Simulation summary

Task: estimate the PET-MAD-S 1.6 (machine-learned potential) result for InBPSb (P3m1, trigonal).
Answer: G_Hill 42.09 GPa, Young's modulus (Voigt–Reuss–Hill average) 106.7 GPa, C11 140.8 GPa, C12 46.36 GPa, C13 30.76 GPa and C33 196.3 GPa

Task: estimate the DFT (PBE) result for wurtzite GaN (P63mc) (+3.6% biaxial strain in the (0001) plane).
Answer: lattice strain perpendicular to the (0001) planes -1.548 %

Q: What does DFT (PBEsol) give for tantalum silicide (TaSi₂) (I4/mmm, tetragonal) (remark: without LO-TO splitting)?
A: The highest phonon wavenumber at q = 0 (without LO–TO splitting) is 351 1/cm.

Q: What does DFT (LDA) give for HgZnS2 (R3m) (on the lattice of HgZnSe2)?
A: The mean nearest-neighbor separation is 2.459 Å and the mean distance d_avg of the 4 nearest atoms from the S site is 2.529 Å.

Task: estimate the DFT (PBEsol) result for ordered Ge₀.₁₂₅Si₀.₈₇₅C (Cm, monoclinic).
Answer: formation energy per atom -0.19 eV per atom

Q: What does DFT (PBE) give for ordered W₀.₅Mo₀.₅N (Cc, monoclinic) ((001) plane strained biaxially by -2%)?
A: The D(E) averaged from about 0.4 eV below to about 0.4 eV above EF is 0.408 states/eV per atom, the E_strain is 16.55 meV per atom and the average in-plane stress (σxx + σyy)/2 (tensile > 0) is -13.57 GPa.

Task: estimate the DFT (PBEsol) result for scheelite SrWO₄ (at p = 5 GPa).
Answer: volume per atom 13.6 A^3/atom

Task: estimate the DFT (PBEsol) result for ordered Sn₀.₅Si₀.₅O₂ (P2₁, monoclinic).
Answer: volume per atom 18.0 A^3/atom

Task: estimate the DFT (LDA) result for CaHfNi2C2 (P-4m2).
Answer: unit-cell edge length a 3.528 Å, unit-cell edge length c 6.560 Å, crystallographic density Dx 7.320 g/cm3, mean nearest-neighbor separation 1.982 Å, shortest C–X distance (X in the first shell) 1.766 Å and distance from carbon to the furthest atom in its first coordination sphere 1.766 Å

Q: What does BLYP give for BBr₃ (P6₃/m, hexagonal) (remark: doubtful: it relaxed to a cell whose proportions differ from the given one's by over 8%)?
A: The D(E) averaged from about 0.2 eV below to about 0.2 eV above EF is 0.508 states/eV per atom.

Q: What does PBE+D3(BJ) give for CdI2-type HfS₂ ([1-100]–[0001] shear strain: +2.25%)?
A: The min. optical phonon freq. at Γ (imag. as negative) is 150.9 1/cm, the orientationally averaged electronic relative permittivity εr,∞ is 9.038 and the static refractive index n(0) averaged over directions is 3.006.
In the lab, unstrained HfS2 (P-3m1) shows an electronic permittivity of 6.2 (in the basal plane) and a refractive index of 2.49.

Q: What does LDA (VWN) give for lonsdaleite (C) (at p = 8 GPa)?
A: The average electron effective mass is 0.37 m0.
When C (diamond, Fd-3m) at ambient pressure is measured, the electron mass is 0.386 m_e (single crystal, conductivity, time-resolved cyclotron resonance).